Within r2SCAN, Cs2KCuO2 (P42/mnm) is found to have a volume of 25.9 Å^3/atom.

Within r2SCAN, AgFe2O4 (R3m) is found to have a volume of 11.6 Å^3/atom.

Experimentally, KCoO2 (P4/nmm) has a volume of 14.36 Å³/atom (diffraction). KCoO2 (I-42d, No. 122) was studied in r2SCAN+U+rVV10, where its volume equals 14.5 Å^3/atom.

(H3P2O2Cl3)(HCl)2 (P1, No. 1) was studied in r2SCAN+D3, where its volume equals 18.6 Å^3/atom.

Cs2AgCoF6 (Fm-3m, No. 225) was studied in r2SCAN, where its volume equals 17.0 Å^3/atom.

Within r2SCAN, ThHfN3 (Cmce, No. 64) is found to have a volume of 15.5 Å^3/atom.

Within PBE, LaMgZn2 (Fm-3m, No. 225) is found to have a volume of 22.4 Å^3/atom.

As measured, CaIn2S4 (Fd-3m) has a volume of 22.33 Å³/atom (diffraction). Within r2SCAN+rVV10, CaIn2S4 (Imma) is found to have a volume of 23.9 Å^3/atom.